DFT results

DFT-r2SCAN predicts that Ca23SnW7PoO48 (P-1, triclinic) has a density of 5.29 g/cc, a formation energy with respect to competing phases of 30 meV per atom and a cohesive energy per atom of 6.00 eV atom⁻¹.

an estimate of Ce³⁺'s light (PBEsol ΔSCF and a learned potential's force constants, scaled to measurement) gives Gd2LuMg2Si3O11N (I-4, tetragonal) an estimated photon energy of 5d → 4f emission from trivalent cerium of 1.69 eV.

DFT-HSE06 gives Lu5Bi3S12 (C2, monoclinic) a calculated smallest direct gap of 3.06 eV.

r2SCAN+rVV10 predicts that KTaTe2 (P63/mmc) has a density of 7.17 g/cc, a formation energy with respect to competing phases of 89 meV per atom and a cohesive energy per atom of 4.23 eV atom⁻¹.

r2SCAN+rVV10 predicts that the (0001) surface of ZnAlGe2Te5 (P3m1) has a γ_surf of 0.17 J/m².

r2SCAN+U predicts that ZnNi12O6(OH)10F4 (C2/m, monoclinic) has a bulk elastic modulus of 99 GPa.

HSE06+D3 gives CuI (Pnma) a total magnetic moment per atom of 0.00 μ_B/atom.

DFT-HSE06 gives SrPb2SbAs (R3m, rhombohedral) a calculated smallest direct gap of 0.58 eV.